Computed values

r2SCAN+U gives trigonal MnTi2F9 (P-3m1) an E_f of -3.47 eV per atom. r2SCAN+rVV10 predicts that the (121) surface of monoclinic La4Bi3Se (P2/c) has a surface energy per unit area of 0.64 J m⁻². r2SCAN gives ScNiP (Pnma) an E_f of -1.28 eV per atom. r2SCAN predicts that Li3Zn2Sn4 (P63/mmc) has a shear modulus of elasticity of 30 GPa and a Young's modulus (Y) of 73 GPa. Ziman's formula (on r2SCAN's electron-phonon coupling, with PBEsol's spin-orbit correction) predicts that orthorhombic Ba2Pt3 (Cmce) has a temperature coefficient of the phonon-limited resistivity at 300 K of 0.341 % per K. Boltzmann equation in r2SCAN+rVV10 gives 2H-molybdenum diselenide a fractional contribution of intermode tunnelling to κph at T = 300 K from the phonon Boltzmann equation in r2SCAN of 0.08 %, a κL,max/κL,min at 300 K (r2SCAN, BTE) of 29.93, a minimum principal component of κph(300 K) from the BTE at the r²SCAN level of 1.64 W/m-K, a mean relative phonon linewidth at 300 K (BTE, r2SCAN) of 0.33 % and a direction-averaged lattice thermal conductivity κL at 300 K from dispersion-corrected r2SCAN of 33.26 W/m-K. Measurements on it find a thermal conductivity of 30 W/(m K) (in the basal plane, 295 K, frequency-domain magneto-optical Kerr effect). r2SCAN gives cubic Zr32C31 (Pm-3m) a spectral width of the hyperbolic region of 0.00 eV, a chroma of 6, a color coordinate L* of 72, a redness (a*) of 0.00, a yellowness (b*) of 6 and a minimum plasma energy over polarizations of 2.23 eV. HSE06 gives La5B4N9 (Pbcm) a theoretical bandgap energy of 2.20 eV. r2SCAN+rVV10 gives the (021) surface of orthorhombic Ca3Au (Pnma) a surface energy per unit area of 0.67 J m⁻². r2SCAN gives monoclinic Lu2WO6 (P2/c) an atomic volume of 11.9 Å^3/atom. Measurements on it find a volume of 11.96 Å³/atom (300 K, diffraction). r2SCAN predicts that orthorhombic Ba4InO (Cmcm) has a spectral width of the hyperbolic region of 0.00 eV, a chroma of 7, a color coordinate L* of 71, a redness (a*) of 1, a yellowness (b*) of 6 and a solar-weighted absorptance of a planar surface of 53 %. r2SCAN predicts that Ga4GeO7 (Pmn21) has a theoretical bandgap energy of 3.30 eV. r2SCAN predicts that Th2Mo2C3 (C2/m) has an E_f of -0.38 eV per atom. the Bethe-Salpeter equation (on r2SCAN's bands) gives cubic pyrochlore scandium pyrogermanate a BSE binding energy of the lowest singlet exciton of 0.898 eV, an energy of the lowest singlet exciton relative to the lowest triplet of 21.8 meV, an oscillator strength of the first bright exciton along its strongest polarization direction of 0.5 per nm³, a total oscillator strength of the lowest bright exciton of 0.49 per nm³, an E(first non-dark singlet) − E(S1) of 161 meV and a splitting between the lowest singlet and the lowest bright exciton of 161 meV. PBEsol predicts that orthorhombic Sc6CdTe2 (Pnma) has a theoretical bandgap energy of 0.00 eV. r2SCAN, from the optical spectrum predicts that CrB-type strontium monosilicide (Cmcm) has a conduction-electron plasma energy of 2.28 eV. Ziman's formula (on r2SCAN's electron-phonon coupling, with PBEsol's spin-orbit correction) gives tetragonal HfCuGe2 (P4/nmm) a temperature coefficient of the phonon-limited resistivity at 300 K of 0.362 % per K. derived from displacements and Berry phases for the dielectric response (r2SCAN) gives rhombohedral Mg2MnSnO6 (R3) a lowest polar transverse optical phonon frequency ωTO of 189 cm⁻¹. G0W0 from r2SCAN gives zinc-blende aluminum phosphide (F-43m) a theoretical lowest direct G₀W₀ quasiparticle gap including SOC of 4.46 eV and a theoretical Eg,dir − Eg (G0W0+SOC) of 1.81 eV. r2SCAN+rVV10 gives Sr2Ge3O8 (C2/m) a net spin moment of 0.00 μ_B/atom. r2SCAN+rVV10 predicts that monoclinic Cu2Ga2Te3Se (C2) has an E_f of -0.37 eV per atom. Boltzmann equation in PET-MAD, on a structure that the potential relaxed and DFT didn't gives wurtzite magnesium selenide (temperature: 300) an average κL at 300 K (MLIP, BTE) of 22.96 W/m-K, a κL along the highest-κL direction (BTE, MLIP, 300 K) of 25.51 W/m-K, a κL along the lowest-κ direction at 300 K (MLIP, BTE) of 21.68 W/m-K, a κL anisotropy (max/min) at 300 K from the phonon BTE with an ML potential of 1.18, an orientation-averaged phonon thermal conductivity at 300 K excluding phonon-isotope scattering (BTE with MLIP force constants) of 25.14 W/m-K and a MLIP-BTE average phonon linewidth normalized by frequency at 300 K of 0.74 %. r2SCAN+rVV10 predicts that AgCdInSe3 (I-42d) (temperature: 300) has a r2SCAN-BTE phonon thermal conductivity at 300 K, maximised over all directions of 0.81 W/m-K, a r2SCAN-BTE orientationally averaged lattice thermal conductivity at 300 K in the isotopically pure limit of 0.80 W/m-K, a 4ph scattering rate Γ_4ph normalised by the total rate for heat-carrying modes at 300 K (BTE with r2SCAN force constants) of 37.6 %, a r2SCAN BTE mean free path Λ50 at 50% thermal conductivity accumulation at 300 K of 14.3 nm, a lattice thermal conductivity κa at 300 K from r2SCAN BTE calculations of 0.81 W/m-K and a b-axis κl at T = 300 K obtained by solving the BTE with the r²SCAN functional of 0.81 W/m-K. r2SCAN+rVV10 predicts that RbYTe2 (P63/mmc) has a bulk modulus B of 32 GPa.